DFT results

PbKSeI (space group R3m, no. 160) by PET-MAD-S 1.6 (machine-learned potential) → elastic constant C44 17.48 GPa, Poisson's ratio (Hill average) 0.276, longitudinal speed of sound in a polycrystal 2.791 km/s, transverse speed of sound in a polycrystal 1.552 km/s, elastic Debye temperature 155.5 K
ordered SnSe1.75S0.25 (space group R3m, no. 160) by DD-r²SCANH → calculated band gap 1.23 eV
InS (space group Pnnm), +1% biaxial strain in the (001) plane by r²SCAN+D3(BJ) (remark: without LO-TO splitting) → highest zone-center phonon frequency 333 cm⁻¹ [lab value: unstrained InS (Pnnm): highest zone-centre phonon = 317.6 cm⁻¹ (single crystal, 300 K, Raman scattering)]
B5P2As2Sb (space group R3m) by DFT (r2SCAN) (remark: doubtful) → lattice thermal conductivity along the c axis at 300 K 75.22 W/(m K)
SiO2 (space group Pna21) by hybrid DFT (HSE06) (remark: doubtful: it includes the strain energy of another functional's geometry) → formation energy -2.98 eV per atom [lab value: SiO2 (alpha quartz, P3121): formation enthalpy = -3.146 eV/atom (single crystal, 298.15 K)]
Pb3Ca (space group Pm-3m, no. 221) by DFT-PBEsol → bulk modulus 44 GPa
Ga2NiCo (space group P4/mmm, no. 123) by r²SCAN+rVV10 → net magnetic moment 0.29 μB per atom
SnCd2Pb4Te7 (space group R3m, no. 160) by HISS → calculated band gap 0.43 eV
Mg2ScPb (space group P4/mmm), on the lattice of Mg2ScSn by PET-OMAD-S (machine-learned potential) → lowest optical phonon at the zone centre (negative if imaginary) 126.1 cm⁻¹
CdSr4S5 (space group I4/mmm, no. 139) by WC → calculated band gap 1.57 eV
Ir6RuTi (space group P4/mmm, no. 123) by DFT (r2SCAN) → resistivity at 300 K 15.4 μΩ cm
InAlSiS (space group Cc, no. 9) by DFT (r2SCAN) → volume 24.3 Å³ per atom
La3K3S3TeSe2 (space group Cm, no. 8) by MACE-MPA-0 (machine-learned potential) → volume 32.4 Å³ per atom
BaZnO2 (space group Cmcm) by PET-OMat-S (machine-learned potential) → mean lattice thermal conductivity at 300 K 3.341 W/(m K), mean lattice thermal conductivity at 300 K with a single isotope of each element 3.357 W/(m K)
NiIrSi4 (space group R-3m, no. 166) by PET-OMat-S (machine-learned potential) (remark: without LO-TO splitting) → highest zone-center phonon frequency 389 cm⁻¹
GaIn2AsSb2 (space group Cm, no. 8) by DFT-PBEsol → elastic Debye temperature 220.2 K
ordered In0.8Ga0.2Sb (space group R3m, no. 160) by DFT (r2SCAN) → formation energy -0.23 eV per atom
Ga2ZnMgSr (space group I-4m2, no. 119), at 4 GPa by hybrid DFT (HSE06) → lowest optical phonon at the zone centre (negative if imaginary) 100.8 cm⁻¹
MoMgSrCaO6 (space group F-43m, no. 216) by DFT (LDA) → mean electron effective mass 0.95 electron masses
NbZnLaCaO6 (space group P1, no. 1) by DFT-PBEsol → volume 12.3 Å³ per atom
Ru2SrS4O2 (space group C2, no. 5), -1% biaxial strain in the (001) plane by DFT (r2SCAN) → volume 18.8 Å³ per atom
Ni2ReTi3 (space group P4/mmm, no. 123), -1.5% uniaxial strain along [100] by hybrid DFT (HSE06) → lowest optical phonon at the zone centre (negative if imaginary) 100.1 cm⁻¹
ordered BeS0.5Te0.5 (space group I-42d, no. 122), +3.6% biaxial strain in the (001) plane by DFT (r2SCAN) → static dielectric constant 8.4
Ti6CN5 (space group P-6m2) by PET-OMat-S (machine-learned potential) → lowest optical phonon at the zone centre (negative if imaginary) 77.47 cm⁻¹